Calculated properties

CuNi$_3$Ag$_2$Sn$_2$ (Pmm2) / SevenNet-l3i5 (machine-learned potential) / formation energy -0.07 eV/atom
orthorhombic SmNi2SiC (Cmcm, no. 63) / GGA-PBE / formation energy -0.44 eV/atom
TaC (tantalum monocarbide) (P6$_3$mc), relaxed from P63mc polymorph 2 / GGA-PBEsol / formation energy -0.04 eV/atom; vs observed: TaC (cubic, Fm-3m): formation enthalpy = -143.1 kJ/mol, or -0.7416 eV/atom (298 K)
Ti2W2VN5 (I4mm) / PET-OMat-S (machine-learned potential) / formation energy -0.90 eV/atom
In2NP (P3m1) / GGA-PBE / formation energy 0.10 eV/atom
HfSiO$_4$ (hafnium orthosilicate) (I$\bar{4}$m2) / DFT-LDA / formation energy -3.37 eV/atom; vs observed: HfSiO4 (hafnon (zircon structure), I41/amd): formation enthalpy = -2050.6 kJ/mol (298 K, drop solution calorimetry)
gamma-titanium aluminide / DFT-LDA / formation energy -0.45 eV/atom; vs observed: formation enthalpy = -72.7 kJ/mol
MnTiAsBi (P3m1) / GGA-PBE / formation energy -0.22 eV/atom
rutile germania, Pnnm starting model / PBE+D3(BJ) / formation energy -1.70 eV/atom; vs observed: formation enthalpy = -580.1 kJ/mol (298.15 K)
GaAlN2 (P3m1) / SevenNet-0 (machine-learned potential) / formation energy -0.99 eV/atom
WMoSe2Te2, sheet / PET-OMat-S (machine-learned potential) / formation energy -0.39 eV/atom
Cd$_2$OTe (P3m1) / GGA-PBE (remark: doubtful) / formation energy -0.50 eV/atom
ZnSiPSb (R3m) / GGA-PBE / formation energy 0.10 eV/atom
ordered Ta$_{0.5}$Nb$_{0.5}$C (P$\bar{6}$) / rSCAN (remark: doubtful: it includes the strain energy of another functional's geometry) / formation energy -0.21 eV/atom
Ba$_2$LiInO$_4$ (P4/mmm) / GGA-PBEsol / formation energy -2.11 eV/atom
InGe$_2$SbTe$_5$ (P3m1) / r²SCAN+rVV10 / formation energy -0.15 eV/atom
TaTi3Si8 (Pmm2) / MACE-MPA-0 (machine-learned potential) / formation energy -0.52 eV/atom
ordered In$_{0.5}$Al$_{0.5}$P$_{0.5}$As$_{0.5}$ (P3m1) / GGA-PBE / formation energy -0.34 eV/atom
ScAlAs$_2$ (P4/mmm) / r2SCAN meta-GGA / formation energy -0.86 eV/atom
Ti$_4$NbN$_5$ (R$\bar{3}$m) / WC (remark: doubtful: it includes the strain energy of another functional's geometry) / formation energy -2.05 eV/atom
CsNC (Amm2) / DFT-LDA / formation energy -0.21 eV/atom; vs observed: CsNC (Pm-3m): formation enthalpy = -121 kJ/mol, or -0.418 eV/atom (298.15 K)
Ba2ScTaO6 (P4/mmm) / GGA-PBE / formation energy -3.13 eV/atom
WP$_2$ (tungsten diphosphide) (C2/m) / GGA-PBEsol / formation energy -0.49 eV/atom
TaRe (Cmmm) / GGA-PBE / formation energy -0.21 eV/atom
RuSnS$_4$ (Cmmm) / LAK (remark: doubtful: it includes the strain energy of another functional's geometry) / formation energy -0.26 eV/atom
W$_3$O$_5$Se$_4$ (Amm2) / r2SCAN meta-GGA (remark: doubtful: it includes the strain energy of another functional's geometry) / formation energy -1.11 eV/atom
ordered InSe$_{0.125}$S$_{0.5}$Te$_{0.375}$ (Cmm2) / GGA-PBE (remark: doubtful: it includes the strain energy of another functional's geometry) / formation energy -0.35 eV/atom
TaMo3CN (Cm) / r2SCAN meta-GGA / formation energy -0.31 eV/atom
ordered ReS1.5Se0.5, 2D sheet / GGA-PBEsol (remark: doubtful: the cells may differ in a second way, such as a distortion that only some of them made, so their differences needn't come from the stated change) / formation energy -0.39 eV/atom
Lu$_4$ZrO$_4$Se$_4$ (C2/m) / GGA-PBEsol (remark: doubtful: it includes the strain energy of another functional's geometry) / formation energy -2.78 eV/atom
Ta$_4$AlGeC$_2$ (P$\bar{6}$m2) / GGA-PBE (remark: doubtful: it includes the strain energy of another functional's geometry) / formation energy -0.50 eV/atom
tetragonal Ca6TbFe4Sb13 (P4/m, no. 83) / GGA-PBE / formation energy -0.48 eV/atom